In the lab, KNbO3 (perovskite, Amm2) shows a static permittivity of 700 (298 K). At the DFT-PBE level, rhombohedral potassium metaniobate (space group R3m) shows an ε(0) of 27.6. At the DFT-PBEsol level, a two-dimensional crystal of SnSeTe (+3.6% biaxial strain in its plane) (remark: doubtful) shows an EA of 5.31 eV. According to DFT-PBE, Sr₂K₂Si₂O₇ (space group P-3) has an E_form of -2.54 eV atom⁻¹. At the MACE-MPA-0 (machine-learned potential) level, Zr3Fe4Sb2 (space group P-62m) shows an incompressibility of 115 GPa. Measurements on ZrTiO4 (alloy, Pbcn) find a band gap of 3.65 eV (diffuse reflectance at room temperature). At the HSE03 level, zirconium titanate (space group C2) shows a computed smallest direct gap of 4.910 eV. At the DFT (r2SCAN) level, ReMoS₂Te₂ (space group Imm2) (+1% biaxial strain in the (010) plane) shows a unit-cell parameter a of 7.085 angstrom, a lattice parameter b of 7.284 angstrom, a lattice parameter c of 10.43 angstrom, a calculated density of 7.422 g/cc, a mean nearest-neighbour (NN) spacing of 2.499 angstrom and a minimum first-shell coordination distance d_min of Re of 2.343 angstrom. In the lab, unstrained SnCl2 (Pnma) shows a volume of 26.49 Å³/atom (diffraction). According to rev-vdW-DF2, PbCl2-type tin dichloride (+3% biaxial strain in the (100) plane) has an average volume per atom of 26.8 Å³ per atom. At the r2SCAN+D3(BJ) level, Pt₂Se₃Te (space group P-3m1) shows a unit-cell parameter a of 3.821 angstrom, a lattice parameter c of 20.48 angstrom, a calculated density of 9.680 g/cc and a mean nearest-neighbour (NN) spacing of 2.564 angstrom. At the PW91 level, ScBiSTe₂ (space group R3m) shows a hole effective mass mh* harmonically averaged over directions of 0.129 m_0. At the PET-OMat-S (machine-learned potential) level, RuWNb₂O₈ (space group Cmm2) shows a frequency of the lowest Γ-point optical mode (negative values denote imaginary frequencies) of 114.2 cm⁻¹. At the DFT-PBE level, a sheet of WSSe shows a frequency of the lowest Γ-point optical mode (negative values denote imaginary frequencies) of 197.9 cm⁻¹. At the PW91 level, a two-dimensional crystal of GeSb₂SeTe₃ (-1.2% biaxial strain in its plane) (remark: doubtful) shows an ionization potential (IP) of 4.84 eV. According to Stillinger-Weber (force field), HgCdSSe (space group R3m) (-1% biaxial strain in the (0001) plane) (remark: without LO-TO splitting) has a highest phonon wavenumber at q = 0 (without LO–TO splitting) of 348 cm⁻¹. At the DFT-PBEsol level, FeNaKF₄ (space group Fmm2) shows a calculated density of 3.113 g/cc, a mean nearest-neighbour (NN) spacing of 2.120 angstrom, a unit-cell parameter a of 5.846 angstrom, a lattice parameter b of 5.849 angstrom, a lattice parameter c of 12.10 angstrom and a ⟨dNN⟩ (Fe site, 6-fold coordination) of 2.041 angstrom. According to DFT-PBEsol, SnSiO4 (space group P21) (-1.5% uniaxial strain along [001]) has an average volume per atom of 17.9 Å³ per atom. According to MEAM (force field), Ni₂Pt (space group I4/mmm) (+0.8% uniaxial strain along [110]) (remark: doubtful: it relaxed to a cell whose proportions differ from the given one's by over 8%) has an average volume per atom of 12.5 Å³ per atom. According to DFT-PBEsol, ZrHfSrBaO₆ (space group P4/nmm) has an average volume per atom of 14.2 Å³ per atom. At the DFT-PBE level, Sr2AgAuP2 (space group P-6m2) shows a DOS near EF (about ±0.2 eV) of 0.031 states/eV per atom. At the PBEsol+D3(BJ) level, dilithium sulfide (space group P4₂/mnm) shows a hole effective mass mh* harmonically averaged over directions of 0.816 m_0. At the DFT (LDA) level, PbSi4CGe4 (space group R3m) shows an average volume per atom of 20.2 Å³ per atom. At the DFT-PBEsol level, LiPSe₂ (space group Cc) (+0.8% biaxial strain in the (100) plane) shows a computed smallest direct gap of 0.717 eV. According to hybrid DFT (HSE06), Al₂YN₃ (space group P-3m1) has a computed smallest direct gap of 2.595 eV. According to revPBE, CrTi₂WN₄ (space group P-3m1) (on the lattice of WMo2CrN4) has a magnetic moment per atom of 0.25 μ_B/atom. According to DFT-PBEsol, Al₂GaScN₄ (space group Cm) has a computed smallest direct gap of 3.087 eV.